[rSCAN] CrSBr (space group Pmmn): net magnetization = 1.00 μB per atom; vs measured: saturation moment per atom 0.9167 μB (orthorhombic layered van der Waals, single crystal, in a saturating field, magnetization)
[PBE] Nb2FeCo3 (space group P63/mmc): net magnetization = 0.43 μB per atom
[rev-vdW-DF2] Co3Pt2Ni3 (space group P4mm): net magnetization = 0.99 μB per atom
[HSE06] Ni2NBr (space group P-6m2), at 10 GPa: net magnetization = 1.00 μB per atom
[PBE] Ti2Nb2Co5Ni (space group P4/mmm): net magnetization = 0.42 μB per atom
[PBE+U] Na2VOF5 (space group P3_1): net magnetization = 0.00 μB per atom
[r2SCAN] L12 Fe3Ga, +1.5% (001) biaxial strain: net magnetization = 1.83 μB per atom
[PBE] FeNiGe (space group P6_3/mmc): net magnetization = 0.79 μB per atom
[rev-vdW-DF2+U] ilmenite-type MnGeO3: net magnetization = 0.00 μB per atom
[LDA] L10 PtFe (space group P4/mmm): net magnetization = 1.61 μB per atom; vs measured: net moment 1.7 μB/atom
[PBE] MnTe (space group F-43m), at 3 GPa: net magnetization = 2.42 μB per atom
[RPBE] CdMn3Se4 (space group P-3m1), under an applied pressure of 1.5 GPa: net magnetization = 0.62 μB per atom